crystal, space group, case, theory, remark, result, experiment
fluorite-type PtSn2, -, -, AM05, -, compression modulus 107 GPa, -
LaFeO3, Imma, -, PBE, -, density of states within about 0.2 eV of the Fermi energy 0.501 states/eV per atom; spin polarization near EF -65.20 %; largest on-site spin moment 2.530 μB, "LaFeO3 (Pnma): ordered moment = 4.65 μB (for Fe, 43 K, neutron powder diffraction)"
hexagonal ZnS, -, shear strain of +2.4% between the [11-20] and [1-100] directions, PBE, -, frequency of the lowest Γ-point optical mode (negative values denote imaginary frequencies) 68.05 cm-1, -
paraelectric LiNbO3, -, -, PBEsol, -, frequency of the lowest Γ-point optical mode (negative values denote imaginary frequencies) -199.1 cm-1, -
Rb4Pd3Ni3S8, C2, +2% biaxial strain parallel to (001), PW91+U, -, theoretical minimum direct energy gap 1.205 eV, -
Nb2TiVS8, C2/m, -, PBEsol, -, average distance from the S site to its 3 nearest neighbors 2.396 Å, -
InAlPSb, Pmm2, +2.25% [100] uniaxial strain, PBEsol, -, cell volume per atom 27 Å^3/atom, -
Y2CoAg, P4/mmm, -, PBE, -, density of states within about 0.2 eV of the Fermi energy 0.725 states/eV per atom; average Fermi velocity 4.342 10⁵ m/s; spin polarization near EF 4.88 %; largest on-site spin moment 0.794 μB, -
WTiO4, Pmmm, -1.5% biaxial strain parallel to (100), vdW-DF2, -, density of states within about 0.4 eV of the Fermi energy 0.581 states/eV per atom; E(ε) − E(0) 5.091 meV/atom; direction-averaged in-plane stress σip (positive for tension) -4.938 GPa, -
skutterudite CoSb3, -, -, PET-OMAD-S (machine-learned potential), -, cell volume per atom 23 Å^3/atom, volume = 23.69 Å³/atom (diffraction)
Ti5NbC3N3, P3m1, -2% [1-100] uniaxial strain, MACE-MPA-0 (machine-learned potential), -, E(ε) − E(0) 5.875 meV/atom; applied uniaxial stress (σ > 0 for tension) -9.448 GPa, -
Ni, Fm-3m, -, SCAN, -, cell volume per atom 10 Å^3/atom, volume = 10.94 Å³/atom (diffraction)
Mg2Zn2Si4P3N5, P1, +1% [100] uniaxial strain, PET-OMat-S (machine-learned potential), -, E(ε) − E(0) 1.045 meV/atom; applied uniaxial stress (σ > 0 for tension) 2.455 GPa, -
rutile (TiO2), -, -0.5% biaxial strain parallel to (001), PBE0, -, theoretical Eg 4.1 eV, "unstrained TiO2 (rutile, P42/mnm): band gap = 3.0 eV (direct)"
Hf6AlSiC4, P-6m2, using the W6AlSiC4 cell parameters, PBE, -, density of states within about 0.4 eV of the Fermi energy 0.256 states/eV per atom, -
CsSnI2Br, P4/mmm, +1.6% biaxial strain parallel to (001), LDA, -, direction-averaged in-plane stress σip (positive for tension) 0.846 GPa, -
Al4Sb3As, Amm2, -, HSE06, -, theoretical minimum direct energy gap 1.024 eV, -
Ge2Sn, P3m1, -, PBE, -, a 4.267 Å; c lattice constant 21.25 Å; ρ_calc 5.234 g/cm^3; mean NN distance 2.598 Å; shortest Ge–X distance (X in the first shell) 2.525 Å; distance from Ge to its farthest first-shell neighbor 2.705 Å, -
cubic perovskite LaAlO3, -, shear strain of +3.38% between the [001] and [110] directions, WC, -, E(ε) − E(0) 6.323 meV/atom; shear stress τ 5.565 GPa, -
HS, P41212, -, SevenNet-l3i5+D3(BJ) (machine-learned potential), -, compression modulus 14 GPa, -
Sc2GaAl3N6, Cm, -, PBE, -, cell volume per atom 10 Å^3/atom, -
GaAl3Sb2As2, Pm, "+2% uniaxial strain along [010], other dimensions held", r2SCAN, without LO-TO splitting, maximum zone-center phonon frequency (no LO-TO splitting) 348 cm-1, -
ZrSnS3Se, P3m1, under 3 GPa pressure, PBE+D3(BJ), -, theoretical Eg 0.3 eV, -
MgCdSnGeO6, R3, +1.5% biaxial strain parallel to (0001), PBE0@PBE, -, theoretical Eg 3.8 eV, -
stannite Ag2ZnSnTe4, -, -1.5% [001] uniaxial strain, PBE, -, E(ε) − E(0) 0.578 meV/atom; applied uniaxial stress (σ > 0 for tension) -0.362 GPa, -
NaMg4LaSb4, P2/m, -, BLYP+D3, -, formation energy from the elements -0.8 eV per atom, -
CrFeB4, P-6m2, -1% [1-100] uniaxial strain, PBEsol, -, a 2.758 Å; c lattice constant 6.931 Å; ρ_calc 5.455 g/cm^3; mean NN distance 1.865 Å; shortest Cr–X distance (X in the first shell) 2.123 Å; distance from Cr to its farthest first-shell neighbor 2.129 Å, -
NiAl, P4/mmm, using the TiAl cell parameters, PBE, -, compression modulus 28 GPa, unstrained NiAl (Pm-3m): bulk modulus = 158 GPa
Ga2Al3P4As, Imm2, -, MS2, -, harmonic mean of the directional hole effective masses 0.309 mₑ, -
GaAl3O6, R-3, R-3 atomic arrangement with 12% mixed pairs, SevenNet-0+D3(BJ) (machine-learned potential), -, cell volume per atom 9 Å^3/atom, -
lithium formate monohydrate (LiCH3O3), -, "biaxially strained by -1.5% in the (001) plane, cell otherwise fixed", HSE06@PBE, -, theoretical minimum direct energy gap 7.239 eV, -
beta-Ge3N4, P63/m, +1% biaxial strain parallel to (0001), PBE0@PBE, -, theoretical Eg 3.8 eV, -